Computed values

| compound | space group | system | functional | remark | result | experimental value |
|---|---|---|---|---|---|---|
| cadmium selenide CdSe | Fm3̄m | NaCl-type starting structure | DFT-LDA | - | ΔE relative to the WZ phase 78.42 meV atom⁻¹ | - |
| tantalum niobium carbide TaNb₂C₃ | Immm | -2.4% equibiaxial strain in (100) | MACE-MPA-0 (machine-learned potential) | - | atomic volume 11 A^3/atom | - |
| RbLaAl2Ge2 | Pmm2 | - | DFT (PBE) | - | heat of formation -0.3 eV atom⁻¹ | - |
| indium scandium nitride InSc₂N₃ | P3̄m1 | - | DFT-LDA | - | heat of formation -1.6 eV atom⁻¹ | - |
| Y-Nb compound YNb | Cm | - | DFT (PBEsol) | - | atomic volume 23 A^3/atom | - |
| potassium bismuth telluride KBiTe₂ | R3̄m | under biaxial strain of +1.6% in the (0001) plane, other dimensions fixed | DFT (PBE) | doubtful | average high-frequency dielectric constant 11.44; orientationally averaged refractive index in the long-wavelength limit 3.383 | - |
| magnesium zinc oxide Mg₃ZnO₄ | Cm | - | DFT (PBE) | - | atomic volume 12 A^3/atom | - |
| magnesium zinc oxide Mg₄ZnO₅ | Immm | - | PBE+D3 | - | atomic volume 9 A^3/atom | - |
| tetra-auricupride (AuCu) | - | -1% equibiaxial strain in (001) | EAM (force field) | doubtful: it relaxed to a cell whose proportions differ from the given one's by over 8%; without LO-TO splitting | highest Γ-point phonon frequency 195 cm^-1 | - |
| yttrium aluminum gallium oxide YAl₂GaO₆ | R3 | - | DFT (r2SCAN) | doubtful | mh* (harmonic average over directions) 2.634 m0 | - |
| Ba₃Si₆N₂O₁₂ | P3̄ | ε_[11̄00] = +1%, uniaxial | PET-MAD-S 1.6 (machine-learned potential) | - | atomic volume 14 A^3/atom | - |
| SnSi2 | Cm | +3.6% uniaxial strain along [100], other dimensions held | DFT (PBEsol) | - | mean nearest-neighbour distance 2.463 Å; shortest Si–X distance (X in the first shell) 2.363 Å; longest center-to-vertex distance in the Si coordination polyhedron 2.614 Å | - |
| Sb₂SC | P6₃/mmc | - | DFT-LDA | doubtful: it includes the strain energy of another functional's geometry | heat of formation 0.7 eV atom⁻¹ | - |
| gold silver antimonide AuAgSb₃ | C2 | - | MACE-MPA-0 (machine-learned potential) | - | atomic volume 26 A^3/atom | - |
| gallium aluminum antimonide GaAlSb₂ | Ima2 | - | DFT (PBE) | doubtful: the gap is so narrow that the bands may be inverted | CBM effective mass 0.02 m0 | - |
| Ag₆S₂HCl | C2 | - | DFT (PBEsol) | doubtful | atomic volume 19 A^3/atom | - |
| K₂CaC₂O₆ | R3̄m | - | DFT-LDA | - | atomic volume 13 A^3/atom | volume 13.76 Å³/atom (diffraction) |
| zinc tin sulfide Zn₄SnS₆ | Cc | - | DFT (PBE) | - | heat of formation -0.5 eV atom⁻¹ | - |
| AlSb | F-43m | - | PBE+D3 | doubtful: the k-points may have missed a band edge, or a crossing of bands | CBM effective mass 0.35 m0 | electron mass 0.3 m_e (optical) |
| hexagonal WO₃ | P6/mmm | - | DFT-LDA | - | atomic volume 15 A^3/atom | volume 14.99 Å³/atom (diffraction) |
| indium gallium phosphide InGaP₂ | P3m1 | - | PBEsol+D3(BJ) | - | atomic volume 22 A^3/atom | - |
| tungsten molybdenum sulfide WMoS₄ | P6̄m2 | ε_[112̄0] = -1.2%, uniaxial | revPBE | - | theoretical Eg^dir 1.605 eV | unstrained Mo0.5W0.5S2 (alloy, P63/mmc): smallest direct gap 1.86 eV (300 K, A exciton transition energy, exciton binding not added) |
| iridium cobalt silicide IrCoSi₂ | Pmc2₁ | - | DFT-LDA | - | D(E) averaged from about 0.2 eV below to about 0.2 eV above EF 0.345 states/eV per atom | - |
| AgP2VSe6 | C2 | - | HSEsol | - | net spin moment 0.2 Bohr magnetons per atom | saturation moment per atom 0.15 μB (isothermal magnetization) |